Simulation summary

Formula & Space group & Theory & Remark & Enthalpy of formation [eV per atom] & experimental value \\
\hline
TiZr$_2$NbSi$_8$ & Pmm2, orthorhombic & DFT-r2SCAN & - & -0.6 & - \\
Mo$_2$S$_3$Te & Pmn2$_1$, orthorhombic & rev-vdW-DF2 & - & -0.8 & - \\
tin diiodide & Pnma, orthorhombic & PET-MAD-S 1.6 (machine-learned potential) & doubtful: it includes the strain energy of another functional's geometry & -0.7 & SnI2 (C2/m): formation enthalpy = -34.4 kcal/mol (298 K) \\
Na6CS & P-6m2 & MACE-MPA-0 (machine-learned potential) & - & 0.1 & - \\
Hg$_2$Ge & I4$_1$/amd, tetragonal & DFT-PBEsol & - & 0.3 & - \\
CoCuAl$_3$ & P3m1, trigonal & PET-OMat-S (machine-learned potential) & - & -0.4 & - \\
WReS$_2$Se$_2$ & P$\bar{6}$m2, hexagonal & DFT-PBEsol & doubtful: it includes the strain energy of another functional's geometry & -0.5 & - \\
Pb$_2$Zn$_2$STe$_3$ & Pm, monoclinic & PW91 & doubtful: it includes the strain energy of another functional's geometry & -0.4 & - \\
SbNb2BiO10 & Pm & revTPSS & doubtful: it includes the strain energy of another functional's geometry & -1.6 & - \\
CoNiPBr & P3m1, trigonal & DFT-r2SCAN & doubtful: it includes the strain energy of another functional's geometry & -0.1 & - \\
Ba$_2$LaCu$_2$TlO$_7$ & Pmm2, orthorhombic & WC & doubtful: it includes the strain energy of another functional's geometry & -1.9 & - \\
rock-salt LaN & Fm-3m & PET-OMAD-S (machine-learned potential) & - & -1.1 & formation enthalpy = -316.9 kJ/mol, or -1.642 eV/atom (powder, 298 K, oxide melt solution calorimetry) \\
Al2YLuO6 & R32, #155 & RPBE & doubtful: it includes the strain energy of another functional's geometry & -3.0 & - \\
Sb3AsSe3 & R3m & PET-MAD-S 1.6 (machine-learned potential) & - & -0.1 & - \\
HfZr$_3$Se$_8$ & Amm2, orthorhombic & DFT-PBE & doubtful: it includes the strain energy of another functional's geometry & -1.1 & - \\
BaZrS3 & P3m1 & DFT-PBEsol & - & -1.6 & - \\
Cd$_2$Hg$_2$SeTe$_3$ & Pm, monoclinic & SCAN & doubtful: it includes the strain energy of another functional's geometry & -0.3 & - \\
Y$_2$HgP$_2$Br$_2$ & R3m, rhombohedral & DFT-PBE & - & -1.1 & - \\
Sn$_2$Hf$_4$C$_3$Ge$_3$ & P3m1, trigonal & DFT-PBEsol & doubtful: it includes the strain energy of another functional's geometry & 0.3 & - \\
GeBiSbS$_4$ & I$\bar{4}$m2, tetragonal & optB88-vdW & - & -0.3 & - \\
cubic cobalt hexafluorozirconate & - & r2SCAN+rVV10 & - & -3.3 & - \\
HgSn$_2$ZnO$_4$ & P4mm, tetragonal & SevenNet-0 (machine-learned potential) & doubtful: it includes the strain energy of another functional's geometry & -0.9 & - \\
MgY2GeS6 & P-6m2 & DFT-r2SCAN & doubtful: it includes the strain energy of another functional's geometry & -1.4 & - \\
Y$_2$AlGaO$_6$ & R3, rhombohedral & DFT (LDA) & doubtful: it includes the strain energy of another functional's geometry & -3.3 & - \\